1. BiSCl (P3m1), on the lattice of BiSBr: SevenNet-0+D3(BJ) (machine-learned potential) (remark: without LO-TO splitting) ω_max(Γ) 244 1/cm
2. CaTl2GeSe4 (I-42m): PBEsol volume per atom 26.8 A^3/atom
3. ZrIrNiSi2 (I-4m2): r²SCAN electronic DOS in a window of about ±0.2 eV centered on the Fermi energy 0.517 states/eV per atom
4. HfZr3Pd2 (P4mm): r2SCAN+SOC formation enthalpy -0.51 eV per atom
5. La2RhTe (R-3m): LDA electronic DOS in a window of about ±0.2 eV centered on the Fermi energy 0.624 states/eV per atom, average electron speed at the Fermi level 4.325 10⁵ m/s
6. Sc2ZrGaC (P4/mmm): HISS stiffness matrix element C33 330.2 GPa, stiffness matrix element C44 95.68 GPa, Poisson's ratio (Voigt–Reuss–Hill average) 0.171, longitudinal acoustic velocity (polycrystalline average) 7.402 km s⁻¹, isotropic aggregate VS 4.662 km s⁻¹, θD from the mean sound velocity 586.5 K
7. SrCaAl2Si2O8F2 (C2), -2.25% biaxial strain in the (010) plane: PBEsol (remark: without LO-TO splitting) ω_max(Γ) 958 1/cm
8. MgHg3S4 (P3m1): OFR2 volume per atom 24.9 A^3/atom
9. CaMgSeS (Amm2), -3.6% uniaxial strain along [010]: HSE06 softest optical mode frequency at q = 0 (negative if unstable) -126.1 1/cm
10. NbRuNiAl (I-4m2): PBEsol bulk modulus K 217 GPa
11. MgZn3Se4 (R3m): PET-MAD-S 1.6 (machine-learned potential) softest optical mode frequency at q = 0 (negative if unstable) 41.09 1/cm
12. Sc3C2 (P-3m1), at 5 GPa: r²SCAN (remark: without LO-TO splitting) ω_max(Γ) 626 1/cm
13. MgCu2SiS4 (I-42m), +1.5% biaxial strain in the (001) plane: HSE06 calculated minimum direct energy gap 2.901 eV [experiment: unstrained MgCu2SiS4 (Pmn21): band gap 3.2 eV (powder, UV/Vis/NIR diffuse reflectance)]
14. Lu2CS (P63/mmc), on the lattice of Sc2CS: mBEEF electronic DOS in a window of about ±0.2 eV centered on the Fermi energy 0.042 states/eV per atom
15. Mg3Cd4S5Se2 (R3m): r²SCAN hole conductivity effective mass (directional harmonic mean) 0.580 m_e
16. CdHgSe2 (P4/mmm): PET-OMat-S (machine-learned potential) (remark: without LO-TO splitting) ω_max(Γ) 140 1/cm